{"compound": "Bi2OSe2", "space_group": "P4/nmm", "method": "HSE06@PBE", "calculated VBM–CBM gap [eV]": 1.01}
{"compound": "SiGe", "space_group": "P-6m2, No. 187", "system": "biaxial ε∥ = +1.6%, (10-10) plane", "method": "DFT-LDA", "lowest zone-centre optic mode frequency (negative when imaginary) [cm^-1]": 56.18}
{"compound": "Ag2CuAl2", "space_group": "I4/mmm, No. 139", "method": "GGA-PBEsol", "remark": "doubtful", "DOS near EF (about ±0.2 eV) [states/eV per atom]": 0.197}
{"compound": "magnetite (iron(II,III) oxide)", "system": "pressure: 6 GPa", "expt.": "Fe3O4 (Fd-3m) at ambient pressure: saturation moment per atom 0.6 μB (0 K)", "method": "r²SCAN", "magnetization M [Bohr magnetons per atom]": 0.57}
{"compound": "La3YO6", "space_group": "Cm", "method": "DFT-LDA", "calculated VBM–CBM gap [eV]": 3.78}
{"compound": "Al2B2N3P", "space_group": "P3m1, No. 156", "method": "GGA-PBEsol", "formation enthalpy [eV atom⁻¹]": -0.87}
{"compound": "zinc indium selenide (ZnIn2Se4)", "space_group": "I-4, No. 82", "system": "+2% (001) biaxial strain, out-of-plane dimension fixed", "expt.": "unstrained ZnIn2Se4 (thiogallate, I-4): smallest direct gap 1.82 eV (300 K, optical)", "method": "HSE06@PBE", "calculated smallest valence-to-conduction band gap at the same k-point [eV]": 1.683}
{"compound": "CrNbCSi", "space_group": "R3m, No. 160", "system": "pressure: 1.5 GPa", "method": "GGA-PBEsol", "magnetization M [Bohr magnetons per atom]": 0.08}
{"compound": "CdHgS2", "space_group": "Pmm2, No. 25", "system": "biaxial ε∥ = -2%, (100) plane", "method": "GGA-PBE", "calculated VBM–CBM gap [eV]": 0.18}
{"compound": "InGaSSe", "system": "ultrathin sheet, εyy = +4.8%, other strain components zero, y in-plane and ⊥ shortest lattice vector", "method": "GGA-PBE", "remark": "doubtful", "IP [eV]": 6.11}
{"compound": "cubic perovskite CsHgF3", "expt.": "volume 19.09 Å³/atom (diffraction)", "method": "GGA-PBEsol", "average volume per atom [A^3/atom]": 19.2}
{"compound": "α-silicon nitride", "space_group": "P31c, No. 159", "expt.": "a = 7.748, c = 5.617 Å (α, polycrystal, X-ray diffraction), density 3.2 g/cm³ (α, ceramic, hot pressed)", "method": "GGA-PBE", "lattice parameter a [Å]": 7.811, "lattice parameter c [Å]": 5.661, "ρ_calc [g cm⁻³]": 3.115, "mean nearest-neighbor separation [Å]": 1.739, "shortest center-to-vertex distance in the N coordination polyhedron [Å]": 1.733, "longest N–neighbour distance in the first coordination sphere [Å]": 1.761}
{"compound": "NbMoS3Se", "space_group": "P3m1, No. 156", "method": "r2SCAN+rVV10", "remark": "doubtful: it includes the strain energy of another functional's geometry", "formation enthalpy [eV atom⁻¹]": -1.03}
{"compound": "Li2GaPTe", "space_group": "P4/mmm", "method": "r²SCAN", "DOS near EF (about ±0.2 eV) [states/eV per atom]": 0.234}
{"compound": "Cu3In4", "space_group": "I4/mmm, No. 139", "system": "biaxial ε∥ = -1.5%, (100) plane", "method": "r²SCAN", "DOS near EF (about ±0.2 eV) [states/eV per atom]": 0.336, "strain energy per atom [meV atom⁻¹]": 1.279, "mean in-plane normal stress in the tension-positive convention [GPa]": -0.741}
{"compound": "yttrium niobate (YNbO4)", "space_group": "P-4m2, No. 115", "method": "AM05", "hole effective mass (harmonic mean over directions) [m0]": 1.386}
{"compound": "WMoS2Te2", "space_group": "P-6m2", "method": "PET-OMAD-S+D3(BJ) (machine-learned potential)", "bulk elastic modulus [GPa]": 78}
{"compound": "Li2AgBi", "space_group": "F-43m, No. 216", "system": "[001] axis strained uniaxially by +1%", "method": "DFT-LDA", "calculated VBM–CBM gap [eV]": 0.00}
{"compound": "CdZnTe2", "space_group": "P3m1", "system": "+1.5% uniaxial strain along [11-20]", "method": "GGA-PBEsol", "lattice parameter a [Å]": 4.405, "lattice parameter c [Å]": 7.281, "ρ_calc [g cm⁻³]": 5.814, "mean nearest-neighbor separation [Å]": 2.673, "shortest center-to-vertex distance in the Te coordination polyhedron [Å]": 2.630, "longest Te–neighbour distance in the first coordination sphere [Å]": 2.792}
{"compound": "Ge2SSe", "space_group": "R-3m, No. 166", "method": "GGA-PBEsol", "remark": "without LO-TO splitting", "maximum zone-center phonon frequency (no LO-TO splitting) [cm^-1]": 198}
{"compound": "Zr2NTe", "space_group": "Pmm2, No. 25", "method": "GGA-PBE", "longest Zr–neighbour distance in the first coordination sphere [Å]": 2.481}
{"compound": "BaMgB8", "space_group": "Pmn2_1, No. 31", "method": "PBE+D3", "remark": "doubtful: it includes the strain energy of another functional's geometry", "formation enthalpy [eV atom⁻¹]": -0.07}
{"compound": "HfSnSi2O8", "space_group": "I-4m2, No. 119", "method": "PBE0@PBE", "calculated VBM–CBM gap [eV]": 5.52}
{"compound": "CdGeSi2O7", "space_group": "C2, No. 5", "method": "PBE0", "calculated smallest valence-to-conduction band gap at the same k-point [eV]": 5.524}